First-principles data

- GeSb2SeTe3, 2D sheet, uniaxial strain εyy = +2.4%, y in-plane and ⊥ shortest lattice vector: GLLB-SC calculated smallest direct gap 1.078 eV
- cubic perovskite BaMoO3 (Pm-3m): SCAN formation energy -2.63 eV per atom; vs experiment: formation enthalpy -2.543 eV per atom (give or take 0.031, at 298 K, by bomb calorimetry and emf)
- SnWO5 (Pm): HSE06@PBE calculated smallest direct gap 2.697 eV
- GaB2AsSb2 (Imm2): WC hole mass (harmonic mean over directions) 0.163 m_e
- WC3O8 (C2), at 8 GPa: PBEsol lattice constant a 5.406 Å, lattice constant b 5.899 Å, lattice constant c 6.575 Å, density 5.513 g/cm³, mean distance to the nearest neighbour 1.429 Å, shortest distance from W to its first shell of neighbours 1.949 Å
- MgCu3O4 (P-43m): LDA magnetic moment 0.00 μB per atom
- Pb2HfTiO6 (I4/m), ε_[100] = +3%, uniaxial: PBE energy relative to the unstrained cell 6.750 meV/atom, uniaxial stress, positive in tension 5.587 GPa
- WSi2 (Fm-3m): r2SCAN calculated band gap 0.00 eV; vs experiment: WSi2 (hexagonal, P6222): band gap 0.4 eV (film, from temperature dependence of resistivity, resistivity versus temperature)
- W2VS3Se3, 2D sheet: PBE magnetic moment 0.08 μB per atom
- La3TaO7 (C2221): PBEsol density 7.199 g/cm³, mean distance to the nearest neighbour 2.152 Å, lattice constant a 7.663 Å, lattice constant b 10.98 Å, lattice constant c 7.779 Å, mean distance from the La site to its first shell of neighbours 2.472 Å
- GeSiN2O (Cc), +3% biaxial strain in the (001) plane, other dimensions held: PBE0@PBE calculated smallest direct gap 5.327 eV
- BaCa3O4 (C2/m): PBEsol volume 15.5 Å³ per atom